DFT results

1. Ta2Ni2AlIn in P-4m2: r2SCAN modulus of rigidity (Hill average) 93.16 GPa, aggregate Young's modulus Y (VRH) 235.6 GPa, C11 290.9 GPa, C12 110.9 GPa, C13 98.59 GPa
2. monoclinic MnFe6 in C2/m, No. 12: MEAM (force field) (remark: not the ground state) modulus of rigidity (Hill average) 42.86 GPa, aggregate Young's modulus Y (VRH) 118.3 GPa, Poisson's ratio from the Hill-averaged bulk and shear moduli 0.381, isotropic aggregate VP 5.337 km/s, S-wave velocity of the polycrystalline material 2.344 km/s, Debye temperature (elastic) 345.5 K
3. tetragonal LaMnSb2 in P4/nmm, No. 129: PET-OMat-S (machine-learned potential) modulus of rigidity (Hill average) 33.92 GPa, aggregate Young's modulus Y (VRH) 82.00 GPa, Poisson's ratio from the Hill-averaged bulk and shear moduli 0.209, isotropic aggregate VP 3.640 km/s, S-wave velocity of the polycrystalline material 2.208 km/s, Debye temperature (elastic) 244.9 K
4. orthorhombic ordered Hg0.75Zn0.25S in Amm2, No. 38, at the lattice parameters of Hg3ZnSe4: PBEsol (remark: doubtful: a control may not isolate what it is meant to, or may not be quite as described) modulus of rigidity (Hill average) 19.39 GPa, aggregate Young's modulus Y (VRH) 48.13 GPa
5. tetragonal U2Fe2Ga in P4/mbm, No. 127: PET-OMat-S (machine-learned potential) modulus of rigidity (Hill average) 45.03 GPa, aggregate Young's modulus Y (VRH) 122.3 GPa, C11 177.4 GPa, C12 133.7 GPa, C13 115.1 GPa, C33 204.8 GPa
6. orthorhombic HfNAt in Pmmn, No. 59: PET-MAD-S 1.6+D3(BJ) (machine-learned potential) modulus of rigidity (Hill average) 28.48 GPa, aggregate Young's modulus Y (VRH) 69.94 GPa, Poisson's ratio from the Hill-averaged bulk and shear moduli 0.228
7. LiNbO3-type magnesium metatitanate in R3c, No. 161: SevenNet-0 (machine-learned potential) modulus of rigidity (Hill average) 64.39 GPa, aggregate Young's modulus Y (VRH) 169.2 GPa, C11 270.9 GPa, C12 119.3 GPa, C13 88.99 GPa, C33 234.9 GPa
8. orthorhombic Cu3MnSe2S2 in Cmm2, No. 35: PET-OMat-S (machine-learned potential) modulus of rigidity (Hill average) 15.10 GPa, aggregate Young's modulus Y (VRH) 38.94 GPa, Poisson's ratio from the Hill-averaged bulk and shear moduli 0.289, isotropic aggregate VP 3.337 km/s, S-wave velocity of the polycrystalline material 1.817 km/s, Debye temperature (elastic) 217.9 K
9. cubic BZO (BaZrO3) in Pm-3m, No. 221, at the lattice parameters of BaNpO3: SevenNet-l3i5 (machine-learned potential) modulus of rigidity (Hill average) 64.98 GPa, aggregate Young's modulus Y (VRH) 157.9 GPa, C11 170.0 GPa, C12 53.59 GPa, C44 69.94 GPa, Poisson's ratio from the Hill-averaged bulk and shear moduli 0.215 [observed: unstrained BaZrO3 (Pm-3m): shear modulus = 103 GPa, Young's modulus = 243 GPa, Poisson's ratio = 0.31]
10. Sc3CoCu2 in P4/mmm: PET-OMat-S (machine-learned potential) modulus of rigidity (Hill average) 40.08 GPa, aggregate Young's modulus Y (VRH) 105.6 GPa, C11 138.6 GPa, C12 73.91 GPa, C13 77.84 GPa, C33 132.2 GPa
11. tetragonal Pb2Mo2NO5 in P4/mmm, No. 123: MACE-MPA-0 (machine-learned potential) modulus of rigidity (Hill average) 45.68 GPa, aggregate Young's modulus Y (VRH) 124.9 GPa, C11 199.8 GPa, C12 148.9 GPa, C13 120.3 GPa, C33 231.8 GPa
12. trigonal Ni2PdCuSn4 in P-3m1, No. 164: MACE-MPA-0 (machine-learned potential) modulus of rigidity (Hill average) 35.09 GPa, aggregate Young's modulus Y (VRH) 93.15 GPa, C11 125.3 GPa, C12 79.98 GPa, C13 60.78 GPa, C33 156.0 GPa
13. tetragonal V7Pt in I4/mmm, No. 139: MACE-MPA-0 (machine-learned potential) modulus of rigidity (Hill average) 62.54 GPa, aggregate Young's modulus Y (VRH) 170.8 GPa, C11 290.7 GPa, C12 181.2 GPa, C13 168.8 GPa, C33 292.6 GPa
14. orthorhombic FeCo5Ga6 in Immm, No. 71: PET-OMat-S (machine-learned potential) modulus of rigidity (Hill average) 75.63 GPa, aggregate Young's modulus Y (VRH) 197.9 GPa, Poisson's ratio from the Hill-averaged bulk and shear moduli 0.309, isotropic aggregate VP 5.548 km/s, S-wave velocity of the polycrystalline material 2.918 km/s, Debye temperature (elastic) 424.6 K
15. Au3InSn2 in P6/mmm: MACE-MPA-0 (machine-learned potential) (remark: doubtful: it relaxed to a cell whose proportions differ from the given one's by over 8%) modulus of rigidity (Hill average) 7.47 GPa, aggregate Young's modulus Y (VRH) 21.53 GPa, C11 96.67 GPa, C12 64.52 GPa, C13 49.17 GPa, C33 59.74 GPa
16. orthorhombic ordered PbS0.25Se0.25Te0.5 in Fmmm, No. 69: GFN1-xTB (tight binding) modulus of rigidity (Hill average) 47.78 GPa, aggregate Young's modulus Y (VRH) 123.5 GPa, highest phonon frequency at q = 0 for the cell used in the calculation 247.9 1/cm, energy relative to the Pmmm ordering -75.42 meV/atom, Poisson's ratio from the Hill-averaged bulk and shear moduli 0.292, isotropic aggregate VP 4.226 km/s
17. tetragonal RbPb2F5 in I4/mmm, No. 139: rev-vdW-DF2 modulus of rigidity (Hill average) 14.86 GPa, aggregate Young's modulus Y (VRH) 38.12 GPa, C11 92.27 GPa, C12 33.27 GPa, C13 6.78 GPa
18. Sb2Ga2S5Se in C2: PET-OMat-S+D3(BJ) (machine-learned potential) modulus of rigidity (Hill average) 15.87 GPa, aggregate Young's modulus Y (VRH) 41.38 GPa, Poisson's ratio from the Hill-averaged bulk and shear moduli 0.304, isotropic aggregate VP 3.653 km/s, S-wave velocity of the polycrystalline material 1.938 km/s, Debye temperature (elastic) 222.1 K
19. rhombohedral Mo3Pt2Cu3 in R32, No. 155: MACE-MPA-0 (machine-learned potential) modulus of rigidity (Hill average) 69.09 GPa, aggregate Young's modulus Y (VRH) 189.1 GPa, C11 331.2 GPa, C12 188.3 GPa, C13 196.5 GPa, C33 332.0 GPa
20. hexagonal LaTlSeTe in P-6m2, No. 187, at the lattice parameters of YTlSeTe: PBEsol modulus of rigidity (Hill average) 22.05 GPa, aggregate Young's modulus Y (VRH) 58.09 GPa, C11 69.92 GPa, C12 38.62 GPa, C13 43.96 GPa
21. tetragonal BaSr4Y4 in I4/mmm, No. 139: SevenNet-l3i5 (machine-learned potential) modulus of rigidity (Hill average) 6.20 GPa, aggregate Young's modulus Y (VRH) 16.90 GPa, C11 28.55 GPa, C12 12.10 GPa, C13 19.55 GPa, C33 26.84 GPa
22. orthorhombic Cd2PtO4 in Cmmm, No. 65: PBEsol modulus of rigidity (Hill average) 43.54 GPa, aggregate Young's modulus Y (VRH) 115.9 GPa, Poisson's ratio from the Hill-averaged bulk and shear moduli 0.331, isotropic aggregate VP 4.610 km/s, S-wave velocity of the polycrystalline material 2.317 km/s
23. rhombohedral Ta4Si3P in R-3m, No. 166: PET-MAD-S 1.6 (machine-learned potential) modulus of rigidity (Hill average) 63.55 GPa, aggregate Young's modulus Y (VRH) 168.3 GPa, C11 240.7 GPa, C12 109.0 GPa, C13 134.7 GPa, C33 199.1 GPa
24. monoclinic Cu2MnSiSSe3 in Cm, No. 8: PBEsol modulus of rigidity (Hill average) 24.21 GPa, aggregate Young's modulus Y (VRH) 65.58 GPa, largest on-site spin moment 4.128 μ_B, Poisson's ratio from the Hill-averaged bulk and shear moduli 0.354, isotropic aggregate VP 4.668 km/s, S-wave velocity of the polycrystalline material 2.217 km/s